First-principles data

[PET-OMat-S (machine-learned potential)] PtPdSi (Amm2), +3% uniaxial strain along [100], other dimensions held: E_strain = 8.096 meV/atom, uniaxial stress σ (positive in tension) = 5.791 GPa
[GGA-PBEsol] W2FeB2 (P4/mbm), +1.5% uniaxial strain along [001]: length of lattice vector a = 5.680 Å, length of lattice vector c = 3.204 Å, density ρ = 14.30 g/cm^3, mean NN distance = 2.117 Å, minimum first-shell distance around W = 2.308 Å, maximum distance from W to its first-shell neighbors = 2.339 Å; vs lab value: unstrained W2FeB2 (U3Si2 type, P4/mbm): a = 5.69, c = 3.162 Å (high-temperature phase)
[r²SCAN] SnGe3O8 (C2/m, monoclinic), under uniaxial strain of +1% in the [100] direction: maximum distance from Ge to its first-shell neighbors = 1.959 Å, average Poisson strain = -0.330 %
[HSE06] Sn3Ge2SiN8 (R3m, rhombohedral), under uniaxial strain of +0.5% in the [1-100] direction: length of lattice vector a = 6.055 Å, length of lattice vector c = 14.75 Å, density ρ = 6.845 g/cm^3, mean NN distance = 1.925 Å, minimum first-shell distance around Si = 1.781 Å, maximum distance from Si to its first-shell neighbors = 1.852 Å
[vdW-DF2] Pt2S3 (R-3m, rhombohedral), under 3 GPa pressure: DOS near EF (about ±0.2 eV) = 0.237 states/eV per atom
[r²SCAN] BaIr2Tl5 (Immm): maximum distance from Ir to its first-shell neighbors = 2.916 Å
[r²SCAN] Y2Pt4ZnGa3 (P-4m2, tetragonal), uniaxial [110] strain of -3.6%, laterally clamped: DOS near EF (about ±0.2 eV) = 0.394 states/eV per atom, E_strain = 17.35 meV/atom, uniaxial stress σ (positive in tension) = -8.887 GPa
[GGA-PBEsol] Sr3Sc2O7 (I4/mmm, tetragonal), biaxially strained by +0.75% in the (001) plane: V/N = 14.4 Å³ per atom
[r²SCAN] RbNiO6I (P312), at 4.5 GPa (remark: doubtful): harmonic average of the effective mass of holes over crystal directions = 3.690 mₑ
[r²SCAN] Sr2WO4 (I4/mmm, tetragonal), biaxially strained by +2% in the (100) plane: DOS near EF (about ±0.2 eV) = 0.300 states/eV per atom, E_strain = 7.446 meV/atom, average in-plane stress (σxx + σyy)/2 (tensile > 0) = 4.234 GPa
[GGA-PBEsol] Cu4Si (I4/m, tetragonal): bulk modulus = 168 GPa
[r²SCAN] RbInMo2O8 (P-3m1): V/N = 18.8 Å³ per atom; vs lab value: volume 18.62 Å³/atom (diffraction)
[PET-OMat-S (machine-learned potential)] Ta8Co3NiAl12 (R-3m, rhombohedral), under 5 GPa pressure: V/N = 14.3 Å³ per atom
[PET-OMat-S (machine-learned potential)] SmCuGe (P4/nmm, tetragonal) (remark: not the ground state): formation energy = -0.64 eV/atom
[r2SCAN+D3(BJ)] C2N2Te3 (Pnma, orthorhombic) (remark: without LO-TO splitting): highest Γ-point phonon frequency = 2167 1/cm
[GGA-PBEsol] Mn3Ni (I4/mmm, tetragonal), under 2 GPa pressure (remark: doubtful): V/N = 10.5 Å³ per atom
[SOGGA] Ni8PdAuSn2 (P-1, triclinic), under 2.5 GPa pressure: DOS near EF (about ±0.4 eV) = 1.270 states/eV per atom
[PBEsol+SOC] K2MnI6 (Fm-3m): net spin moment = 0.35 Bohr magnetons per atom
[SevenNet-l3i5+D3(BJ) (machine-learned potential)] In2Ga4SeS5 (Cm, monoclinic), +1.8% shear, axes [010] and [100]: E_strain = 0.246 meV/atom, shearing stress (τ) = 0.182 GPa
[HSE06] La2AgAs2O (C2/m, monoclinic): computed band gap = 0.47 eV
[PET-MAD-S 1.6 (machine-learned potential)] Mo2STe3 (P3m1), P3m1 order with 18% unlike pairs (remark: doubtful: it includes the strain energy of another functional's geometry): energy per atom referenced to the P3m1-ordered phase with 22% unlike pairs = -1.146 meV/atom
[r2SCAN+D3(BJ)] TiNb2MoS8 (Imm2, orthorhombic): DOS near EF (about ±0.4 eV) = 0.613 states/eV per atom
[GGA-PBEsol] Ca3NiMnO6 (R-3c, rhombohedral), biaxially strained by -1.2% in the (11-20) plane (remark: not the ground state): V/N = 11.1 Å³ per atom
[r2SCAN0] H4MnAs3NS6 (R3, rhombohedral), ε_biax = +2.25% in the (0001) plane, all other strains zero: max. atomic spin moment ms = 4.619 Bohr magnetons